Calculated properties

| formula | space group | system | experimental value | theory | remark | result |
|---|---|---|---|---|---|---|
| Sr₂CdAlBi₄ | I4̄m2 | (001)-plane biaxial strain: -3% | - | GGA-PBE | - | density of electronic states g(E) within roughly 0.2 eV on either side of the Fermi level 0.261 states/eV per atom; strain energy per atom 13.99 meV atom⁻¹; direction-averaged in-plane stress σ_ip (positive for tension) -2.412 GPa |
| chalcopyrite CuGaSe₂ | - | (001)-plane biaxial strain: +1.5% | unstrained CuGaSe2 (I-42d): volume 21.76 Å³/atom (293 K, diffraction) | GGA-PBE | - | average volume per atom 22.9 Å3/atom |
| Mg₄As₂O₉ | P3̄c1 | - | - | GGA-PBE | - | effective mass of electrons 0.37 m_e |
| Ta₂As₃ | C2/m | - | - | GGA-PBEsol | - | average volume per atom 18.5 Å3/atom |
| PdTe | R-3m | - | PdTe (kotulskite, P63/mmc): formation enthalpy -37.7 kJ/mol, or -0.195 eV/atom (298.15 K) | GGA-PBE | doubtful: it includes the strain energy of another functional's geometry | formation energy -0.28 eV per atom |
| In₄AlBN₆ | P3m1 | pressurized to 8 GPa | - | CHGNet 0.3.0 (machine-learned potential) | - | average volume per atom 12.8 Å3/atom |
| GaB5N5P | P3m1 | - | - | PET-OMat-S (machine-learned potential) | - | formation energy -0.55 eV per atom |
| Ga₂AlPAs₂ | I4̄m2 | - | - | GGA-PBE | - | average volume per atom 22.7 Å3/atom |
| ordered Ge₀.₅Si₀.₅O₂ | Cmmm | uniaxial strain ε = -1.6% along [100] | - | revPBE+D3(BJ) | - | hole effective mass (harmonic mean over directions) 1.290 m_e; strain energy per atom 3.592 meV atom⁻¹; uniaxial stress σ (positive in tension) -8.282 GPa |
| Ta₄C₃N | Fmm2 | - | - | GGA-PBE | - | average volume per atom 11.3 Å3/atom |
| ordered Sn₀.₇₅Ge₀.₂₅O₂ | C2/m | uniaxial [100] strain of -4.5%, laterally clamped | - | GGA-PBEsol | - | effective mass of electrons 0.18 m_e |
| TaVNb₂O₁₀ | Cm | pressurized to 5 GPa | - | rSCAN | doubtful: the cells may differ in a second way, such as a distortion that only some of them made, so their differences needn't come from the stated change | hole effective mass (harmonic mean over directions) 1.993 m_e |
| ordered WS₁.₇₅Te₀.₂₅ | P3m1 | - | - | PBE+D3(BJ) | - | effective mass of electrons 0.45 m_e |
| HfSnS₄ | P2₁/c | - | - | PET-OMat-S (machine-learned potential) | - | formation energy -0.82 eV per atom |
| Sr₂HgB₂O₆ | R3̄m | (0001)-plane biaxial strain: -3% | - | LAK | doubtful | hole effective mass (harmonic mean over directions) 1.239 m_e |
| ordered Si₀.₅Ge₀.₂₅Sn₀.₂₅ | Pmm2 | +4.5% shear deformation between [100] and [001] | - | r2SCAN meta-GGA | - | strain energy per atom 9.081 meV atom⁻¹; shear stress 2.681 GPa |